SnNi (Cmcm) | r2SCAN meta-GGA | lowest optical phonon frequency at Γ (imaginary shown as negative): 101.4 1/cm
Bi2Au3K2Cs (R-3m) | GGA-PBEsol (remark: without LO-TO splitting) | highest phonon wavenumber at q = 0 (without LO–TO splitting): 161 1/cm
CdTe5 (P2/m) | GGA-PBEsol | heat of formation: -0.07 eV/atom
Al5In2As6Sb (R3m), -2.25% biaxial strain in the (0001) plane | r²SCAN+D3(BJ) | computed band gap Eg: 0.00 eV
ZnHgS2 (P3m1) | GGA-PBEsol | heat of formation: -0.45 eV/atom
TiSiO4 (P2/c) | BEEF-vdW | heat of formation: -2.79 eV/atom
Pt6Y2B (Fm-3m) | HSE06 hybrid DFT | computed band gap Eg: 0.00 eV
LaZnAl3 (I-4m2) | DFT-LDA | mean atomic volume: 19.7 A^3/atom
BaSO4 (I41/amd) | r2SCAN meta-GGA | computed band gap Eg: 6.18 eV
2H-AlAgO2, +2% uniaxial strain along [0001] | HISS | computed band gap Eg: 3.38 eV; vs measured: unstrained AlAgO2 (Pna21): band gap 2.83 eV
Zn2Pb4Se5Te (P-3m1) | BEEF-vdW | computed band gap Eg: 0.00 eV
SnPtS2Te2 (P2/m) | DFT-LDA (remark: doubtful: it relaxed to a cell whose proportions differ from the given one's by over 8%) | mean atomic volume: 23.5 A^3/atom
Pb2ScLiO6 (R3) | BLYP (remark: doubtful) | hole eff. mass (directional harmonic avg.): 2.541 m₀
MgAgNiAl (F-43m) | HISS | mean atomic volume: 14.8 A^3/atom
AgAuPdCa (I-4m2) | HSE12s | computed band gap Eg: 0.00 eV
CdSr2O3 (Imm2), +0.8% biaxial strain in the (001) plane | r2SCAN meta-GGA | ΔE vs. the undeformed cell: 1.180 meV/atom | mean in-plane stress σ∥ (positive = tensile): 1.493 GPa